- RuCoSi<sub>4</sub>(110) surface (C2/m), 10.7 Å film: DFT-PBE electronic density of states near the Fermi level (within about 0.2 eV) 0.408 states/eV per atom
- Ge4SSeTe2 (Pmm2): SevenNet-l3i5 (machine-learned potential) enthalpy of formation -0.14 eV/atom
- InGaAlP<sub>3</sub> (Cm): DFT-r2SCAN lattice constant a 13.14 Å, cell parameter along the b axis 3.956 Å, unit-cell parameter c 5.614 Å, volumetric mass density 3.832 g/cm³, mean nearest-neighbour (NN) spacing 2.390 Å, angle β between the conventional lattice vectors a and c 115.3 degrees
- Mo<sub>4</sub>AlCrN<sub>6</sub> (R3): PET-OMat-S (machine-learned potential) bulk modulus 311 GPa
- hexagonal La2O3 (P-3m1), (0001) surface, 6.0 Å film: DFT-PBEsol E<sub>surf</sub> 0.77 J/m^2
- KScHfSnO<sub>6</sub> (Pm): DFT-PBE mean electronic dielectric constant ε<sub>∞</sub> 4.194, static refractive index n(0) averaged over directions 2.048
- HfZrN2 (P-6m2), (11-20) surface, 6.3 Å film: PET-OMAD-S (machine-learned potential) E<sub>surf</sub> 2.48 J/m^2
- Zn<sub>2</sub>STe(11-20) surface (P3m1), 8.1 Å film: DFT-PBE E<sub>vac</sub> − E<sub>VBM</sub> 5.44 eV
- Al4Se3S (P3m1), As substituting for S, 25% As: DFT-HSE06 theoretical width of the largest electronic gap close to E<sub>F</sub> 0.944 eV, theoretical highest occupied to lowest unoccupied eigenvalue gap 0.047 eV, max. atomic spin moment m<sub>s</sub> 0.230 Bohr magnetons
- Na<sub>4</sub>RuIrO<sub>6</sub> (C2): DFT-PBE max. atomic spin moment m<sub>s</sub> 1.537 Bohr magnetons, Na<sub>2</sub>IrO<sub>3</sub>–Na<sub>2</sub>RuO<sub>3</sub> mixing energy (C2/m endmembers as reference) -10.62 meV per atom
- Bi<sub>4</sub>S<sub>3</sub>Te<sub>3</sub> (C2/m), isolated sheet, 2 layers: DFT (LDA) E<sub>vac</sub> − E<sub>VBM</sub> 5.42 eV
- ThIrGa (P31m): DFT-r2SCAN lattice constant a 7.227 Å, unit-cell parameter c 4.089 Å
- Pb<sub>2</sub>SSe(11-20) surface (R-3m), 8.6 Å film: DFT-PBEsol theoretical minimum direct band gap 1.313 eV; vs expt.: bulk PbS0.5Se0.5 (alloy, Fm-3m): band gap 0.33 eV (300 K)
- Mg<sub>2</sub>CdHg<sub>3</sub>Te<sub>6</sub> (C2): DFT-r2SCAN enthalpy of formation -0.53 eV/atom
- NaLiTa2O6 (R3): SevenNet-0 (machine-learned potential) atomic volume 12.4 Å^3/atom
- CrNbC<sub>2</sub> (R-3m), point defect V<sub>C</sub>[0], 28-atom cell, from the pure elements: DFT-PBE E<sub>f</sub> -0.61 eV
- SnSiGe<sub>2</sub> (P6<sub>3</sub>mc): DFT-PBE (remark: doubtful) electronic density of states near the Fermi level (within about 0.2 eV) 0.037 states/eV per atom
- Sr<sub>2</sub>CuO<sub>4</sub> (I4/mmm): PBE+D3(BJ) atomic volume 13.2 Å^3/atom
- HfZrO<sub>4</sub> (I4<sub>1</sub>/a): r2SCANh theoretical bandgap energy 5.77 eV
- hexagonal diamond (C), (0001) facet, 6.2 Å film, hydrogen-capped: DFT-PBEsol z<sub>max</sub> − z<sub>min</sub> of the non-H nuclei in the slab 4.642 Å, minimum interatomic distance excluding H atoms 1.525 Å
- ZrTiSi<sub>2</sub> (P2<sub>1</sub>/m): PW91 electronic density of states near the Fermi level (within about 0.2 eV) 0.293 states/eV per atom
- K<sub>4</sub>ZnAs<sub>2</sub>(11-20) surface (R-3m), 5.7 Å film: PBE0@PBE CBM depth below vacuum 1.18 eV
- Zr<sub>2</sub>V<sub>3</sub>Fe (R-3m), point defect Mo<sub>Zr</sub>, 1 in 8: DFT-PBEsol lattice constant a 5.113 Å, unit-cell parameter c 11.98 Å, average distance from the impurity site to the 16 nearest atoms 2.956 Å, per-atom volume change ΔV/V<sub>0</sub> -1.621 %
- tetragonal BaSrHf2O6 (#121), (100) slab, 11.6 Å thick film: DFT-PBEsol E<sub>vac</sub> − E<sub>VBM</sub> 5.91 eV